Calculated properties

crystal, space group, system, measured, method, remark, top optical phonon [cm⁻¹]
rhombohedral LiO2Rh, #166, in the unit cell of LiCoO2, -, PBEsol, without LO-TO splitting, 616
cadmoselite (cadmium selenide), -, at 1 GPa, -, PBEsol, without LO-TO splitting, 191
hexagonal SnTi2, #194, -, -, PET-OMAD-S (machine-learned potential), without LO-TO splitting, 289
AuCu3-type Pd3Sc, -, -, -, PBEsol, without LO-TO splitting, 216
rhombohedral Mg3S2, #155, -, -, PBEsol, without LO-TO splitting, 283
tetragonal ordered Cd0.5Zn0.5S, #115, -, -, Stillinger-Weber (force field), without LO-TO splitting, 450
monoclinic B2NP, #8, -, -, GFN1-xTB (tight binding), without LO-TO splitting, 994
α-titanium, -, under biaxial strain of -1.6% in the (0001) plane, -, GFN1-xTB (tight binding), without LO-TO splitting, 303
tetragonal YC2, I4/mmm, -, -, r2SCAN, without LO-TO splitting, 1679
zinc-blende beryllium selenide, #216, -, "BeSe (F-43m): highest zone-centre phonon = 501 cm⁻¹ (film, Raman scattering)", PBEsol, without LO-TO splitting, 510
cubic CaP6, #221, -, -, PBEsol, without LO-TO splitting, 497
half-Heusler FeSbTa, -, -, -, r2SCAN, without LO-TO splitting, 274